With r²SCAN, we obtain for monoclinic Sb2 Se1 Te1 Th2 (P21/m) (under an applied pressure of 3 GPa) an average volume per atom of 27.6 Å³/atom.

With rev-vdW-DF2, we obtain for trigonal ordered HfS0.5Se1.5 (P3m1) a me* of 0.48 m_0.

With MACE-MPA-0 (machine-learned potential), we obtain for SbFeO3 (R3m) (remark: not the ground state) an elastic stiffness coefficient c11 of 165.4 GPa, an elastic stiffness coefficient c12 of 87.32 GPa, an elastic stiffness coefficient c13 of 26.90 GPa, an elastic stiffness coefficient c33 of 114.7 GPa and an elastic stiffness coefficient c44 of -1.79 GPa.

Calculations on α-quartz SiO2 (P3221) (+3% uniaxial strain along [1-100]) with r2SCAN+D3(BJ) yield a calculated direct band gap of 6.711 eV. Experiment gives unstrained SiO2 (P42/mnm) an optical gap of 8.75 eV (single crystal, 290 K, optical absorption threshold).

Calculations on monoclinic Ga3 In5 S3 Se5 (Pm) (ε_biax = +1% in the (001) plane) with r2SCAN+D3(BJ) yield an average volume per atom of 26.8 Å³/atom.

Calculations on cubic Cs3CoF6 (cesium cobalt fluoride) (Fm-3m) with r²SCAN (remark: not the ground state) yield an average volume per atom of 20.9 Å³/atom.

Calculations on hexagonal LiNi6In3Sb3 (lithium nickel indium antimonide) (P-6m2) with r²SCAN (remark: doubtful: it includes the strain energy of another functional's geometry) yield an E_form of -0.16 eV atom⁻¹.

Calculations on HfMo (Cmmm) with GGA-PBEsol yield a frequency of the lowest Γ-point optical mode (negative values denote imaginary frequencies) of 110.2 cm⁻¹.

Calculations on L10 FeNi (-1% strain applied along the [110] axis) with PET-OMat-S (machine-learned potential) yield a frequency of the lowest Γ-point optical mode (negative values denote imaginary frequencies) of 199.8 cm⁻¹.

With GGA-PBE, we obtain for tetragonal As1 In4 P2 Sb1 (I-42m) a relative energy vs. Pmm2 ordering of -0.782 meV atom⁻¹ and an ω_max(Γ) of the simulation cell of 294.4 cm⁻¹.

With Tersoff (force field), we obtain for GeSi2 (Imm2) (remark: without LO-TO splitting) a maximum zone-center phonon frequency (no LO-TO splitting) of 514 cm⁻¹.

Calculations on orthorhombic LiTaO3 (lithium metatantalate) (Cmcm) with r2SCAN+rVV10 (remark: doubtful: it includes the strain energy of another functional's geometry) yield an E_form of -2.79 eV atom⁻¹. Measurements on LiTaO3 (hexagonal, R3c) find a formation enthalpy of -1419.2 kJ/mol, or -2.9418 eV/atom (298 K).

With SevenNet-l3i5 (machine-learned potential), we obtain for trigonal ordered Mg0.5Cd0.5S (P3m1) an average volume per atom of 24.7 Å³/atom.

With PET-OMAD-S (machine-learned potential), we obtain for omega-titanium a frequency of the lowest Γ-point optical mode (negative values denote imaginary frequencies) of 112.4 cm⁻¹.

With DFT-LDA, we obtain for monoclinic ordered AlP0.625As0.375 (Pm) a harmonic average of the effective mass of holes over crystal directions of 0.360 m_0.

Calculations on trigonal ordered Si1.5Ge0.5C (P3m1) with GGA-PBEsol yield a volumetric mass density of 3.863 g/cm3 and a minimum first-shell distance around Si of 1.868 Å.